When a phosphorus substitutional on sulfur (P_S) (next to 3 Mg and 1 Zn) in ordered Mg₀.₅Cd₀.₂₅Zn₀.₂₅S in R3m, rhombohedral (1 in 16) is calculated with DFT-PBEsol (remark: doubtful: the moment doesn't fit the electron count, so bands are partly filled on this k-mesh), the computed largest spacing between adjacent energy levels near the Fermi level is 1.460 eV and the computed energy gap between occupied and unoccupied states is 0.000 eV.

When ordered Hf₀.₅Ti₀.₅N (1 0 0) in P4/nmm, tetragonal (9.4 Å film) is calculated with DFT-PBE, the DOS within ~0.2 eV of E_F is 0.394 states/eV per atom.

When HInO2 in Pmn21 is calculated with vdW-DF2, the computed largest spacing between adjacent energy levels near the Fermi level is 1.922 eV and the computed energy gap between occupied and unoccupied states is 1.922 eV. In experiments on it, the optical gap is 3.7 eV (at an unstated temperature, by diffuse reflectance, on a powder).

When ordered Mg₀.₅Zn₀.₅O in P3m1, trigonal is calculated with HSE06+D3(BJ)-ATM, the computed largest spacing between adjacent energy levels near the Fermi level is 4.135 eV and the computed energy gap between occupied and unoccupied states is 4.135 eV. Experiment gives Mg0.5Zn0.5O (alloy) a band gap of 4.5 eV (film, metastable solid solution).

When ordered Sr₁.₅Ca₀.₅HgSn in P4̄m2, tetragonal is calculated with BLYP, the transverse wave speed c_T in a polycrystalline solid is 1.971 km/s and the elastic-constant Debye temperature T_D is 201.0 K.

When Mg₆SeS₅ in P31m, trigonal is calculated with DFT-PBEsol, the polycrystalline longitudinal elastic wave velocity v_l is 5.862 km/s, the transverse wave speed c_T in a polycrystalline solid is 2.731 km/s and the elastic-constant Debye temperature T_D is 321.6 K.

When Sb substituting for S in Mo2STe3 in P3m1 (1 in 4) is calculated with PET-MAD-S 1.6 (machine-learned potential) (remark: doubtful: it includes the strain energy of another functional's geometry), the ΔE_sub is 1.40 eV.

We ran DFT (r2SCAN) on a carbon substitutional on oxygen (C_O) (6-fold site) in tetragonal YBa₂Cu₃O₆ in P4/mmm, tetragonal (8.33% C) and found that its DOS within ~0.4 eV of E_F is 0.157 states/eV per atom.